crystal & space group & system & theory & remark & theoretical energy gap [eV] & experiment \\
\hline
Hf$_2$GeSiO$_8$ & I$\bar{4}$m2 & - & GGA-PBE & - & 4.4 & - \\
InCu$_7$O$_4$ & P2/m & pressure: 8 GPa & HSE06+D3(BJ) & - & 0.0 & - \\
α-quartz silicon dioxide & - & under biaxial strain of -3% in the (0001) plane & PBE+D3(BJ) & - & 6.0 & unstrained SiO2 (quartz, P3121): band gap 9.0 eV (approximate) \\
1T-tantalum diselenide & - & pressure: 2 GPa & LDA (VWN) & - & 0.0 & TaSe2 (P63/mmc) at ambient pressure: band gap 0 eV (a metal, no gap) \\
HfNiSi & F$\bar{4}$3m & - & HSE & - & 0.9 & - \\
CoNi3Si8 & C2/m & +1.5% biaxial strain in the (010) plane, other dimensions held & GGA-PBE & - & 0.0 & - \\
Cs$_2$PtI$_6$ (cesium hexaiodoplatinate) & Fm$\bar{3}$m & under biaxial strain of +2.4% in the (111) plane & HSE06@PBE & - & 1.3 & unstrained Cs2PtI6 (Fm-3m): band gap 1.3 eV (powder, experimental gap) \\
Ga$_4$O & P$\bar{4}$3m & - & LDA & - & 0.0 & - \\
CaPbTi$_2$O$_6$ & P4/mmm & - & HSE & - & 3.3 & - \\
WMoS$_3$Se & P3m1 & - & LDA & - & 0.7 & - \\
Ca$_2$NH (calcium nitride hydride) & P$\bar{3}$m1 & - & GGA-PBE & - & 1.7 & - \\
RhAl$_3$ & P4/mmm & - & WC & - & 0.0 & - \\
tetragonal PTO & - & uniaxial ε_[100] = +2.4%, ε$_⊥$ = 0 & HSEsol & - & 3.2 & - \\
ReRu9 & P-6m2 & - & GGA-PBEsol & - & 0.0 & - \\
beta-silicon nitride & P6$_3$/m & - & HSE & - & 5.7 & Si3N4 (amorphous): band gap 5.0 eV (stoichiometric) \\
HfZrTi$_2$O$_8$ & P422 & -4.5% axial strain in the [110] direction & HSE & - & 4.5 & - \\
ZrTiS4 & P-3m1 & +5.4% shear strain between [0001] and [1-100] & optB88-vdW & - & 0.2 & - \\
SiGe & P3m1 & under biaxial strain of +2% in the (10$\bar{1}$0) plane & PBEsol0 & - & 1.4 & Si0.5Ge0.5 (alloy, amorphous): optical gap 1.43 eV (film, hydrogenated a-Si,Ge:H, about 50 at.% Ge, magnetron sputtered, Tauc plot) \\
Sn$_2$SeTe$_3$ & Pm & in the Pt$_2$SeTe$_3$ lattice & GGA-PBEsol & doubtful: it relaxed to a cell whose proportions differ from the given one's by over 8% & 0.0 & - \\
In$_2$GaAlN$_4$ & I$\bar{4}$ & applied [100]–[001] shear of +4.5% & PBE+D3(BJ) & - & 0.8 & - \\
Ga3AlAs4 & I-42m & +3% uniaxial strain along [100] & HSE06@PBE & - & 1.3 & Ga0.75Al0.25As (alloy, F-43m): band gap 1.81 eV (film, 300 K, direct, reflectivity) \\
GeSiO$_4$ & Cmmm & - & GW (G₀W₀@PBE) & - & 5.1 & - \\
ZnS (zinc sulphide) & R3m & applied [11$\bar{2}$0]–[0001] shear of +4.5% & GGA-PBE & - & 2.0 & unstrained ZnS (β, F-43m): band gap 3.54 eV (300 K) \\
Ba2Hf2N3F3 & P-4m2 & - & GGA-PBE & - & 2.2 & - \\